Computed values

Crystal  Space group  Case  Method  Result  lab value
Cu2InAlSe4  P-3m1  -  DFT-PBE  atomic volume 25.0 Å³/atom  -
rhombohedral PdFe  R-3m  -  DFT-PBEsol  net spin moment 1.60 Bohr magnetons per atom  Fe0.5Pd0.5 (alloy, Fm-3m): saturation moment per atom = 1.586 μB
hexagonal Ga3V3N8  P-6  -0.8% strain applied along the [11-20] axis  MACE-MPA-0 (machine-learned potential)  atomic volume 13.3 Å³/atom  -
orthorhombic TiNbO4  Cmmm  -2.25% strain applied along the [100] axis  PET-MAD-S 1.6 (machine-learned potential)  strain energy 7.993 meV per atom; uniaxial stress (tension positive) -10.37 GPa  -
W2Se3Te  Pmc21  -  HSEsol  computed minimum direct energy gap 1.485 eV  -
monoclinic TaNbO5  C2/m  P = 6 GPa  GLLB-SC  computed energy band gap 4.15 eV  -
monoclinic HfZr2Ti3N6  Cm  under biaxial strain of -3% in the (001) plane  DFT-r2SCAN  longest N bond length in the first coordination shell 2.317 angstrom; out-of-plane strain ε⊥ for the (001) orientation 1.860 %  -
beta-HgS  F-43m  -  SCAN  atomic volume 25.8 Å³/atom  volume = 25.05 Å³/atom (diffraction)
Mg3Cd5O8  Pm  on the lattice of Mg3Zn5O8  DFT-PBE  computed minimum direct energy gap 0.657 eV  -
hexagonal GeSiC2  P-6m2  -  DFT (LDA)  formation energy 0.68 eV/atom  -
triclinic YScIn2N4  P1  -  DFT (LDA)  ΔE relative to the C2/m configuration 15.41 meV per atom  -
2H-WTe2  P63/mmc  -  rev-vdW-DF2  computed energy band gap 0.78 eV  WTe2 (1T' monolayer, Pmn21): band gap = 0.06 eV (monolayer, film, ARPES)